Calculated properties

Calculations on CdIn2SnO6 (R3) (-1.5% uniaxial strain along [1-100]) with DFT (r2SCAN) yield a volume of 12.8 Å³ per atom.
With vdW-DF2, we obtain for TaP (tantalum phosphide) (I4<sub>1</sub>md) (under uniaxial strain of -3.6% in the [001] direction) a volume of 16.7 Å³ per atom.
Calculations on ordered PbS<sub>0.25</sub>Se<sub>0.75</sub> (R3m) with DFT (r2SCAN) yield a volume of 37.1 Å³ per atom.
With PET-OMAD-S (machine-learned potential), we obtain for YGaN<sub>2</sub> (P-4m2) (under uniaxial strain of +0.5% in the [100] direction) a volume of 14.5 Å³ per atom.
Calculations on RbAu<sub>3</sub>Si (R3m) with hybrid DFT (HSE06) yield a volume of 23.7 Å³ per atom.
Calculations on YScV<sub>2</sub>O<sub>8</sub> (I-4m2) with DFT-LDA yield a volume of 12.0 Å³ per atom.
Calculations on Cs3RbNa2Sb2 (P3m1) with SG4 yield a volume of 43.4 Å³ per atom.
Calculations on rock-salt magnesium telluride ((001) biaxial strain, ε = +0.5%) with DFT (PBEsol) yield a volume of 25.9 Å³ per atom. Experimentally, unstrained MgTe (P63mc) has a volume of 33.00 Å³/atom (diffraction).
With HISS, we obtain for defect chalcopyrite cadmium thiogallate (I-4) a volume of 22.7 Å³ per atom. Experimentally, it has a volume of 22.37 Å³/atom (diffraction).
Calculations on Cs4MoWO4S4 (C2) with DFT-LDA (remark: doubtful: it relaxed to a cell whose proportions differ from the given one's by over 8%) yield a volume of 25.4 Å³ per atom.
With DFT (PBEsol), we obtain for Ba<sub>2</sub>HfS<sub>2</sub>Se<sub>2</sub> (I4/mmm) a volume of 27.8 Å³ per atom.
With r2SCAN+rVV10, we obtain for HfTe<sub>2</sub> (hafnium ditelluride) (P6<sub>3</sub>mc) ((0001) biaxial strain, ε = -1%) a volume of 30.9 Å³ per atom.